Compound & Symmetry & Theory & Remark & Result & lab value \\
\hline
SrCaIn4Sb2As2 & P21/m & HSE06+D3 & - & calculated least direct gap 0.17 eV; density 5.68 g/cm³; energy above competing phases 26 meV/atom & - \\
CaGeBF4Cl3 & R-3, no. 148 & HSE06 hybrid DFT & - & calculated least direct gap 5.11 eV & - \\
Tm2O3 & R-3c, no. 167 & r2SCAN meta-GGA & 4f levels left out & calculated least direct gap 5.22 eV & Tm2O3 (Ia-3): band gap = 5.4 eV (optical edge) \\
InMg2LiS4 & P2/m, no. 10 & HSE06 hybrid DFT & - & calculated least direct gap 1.45 eV & - \\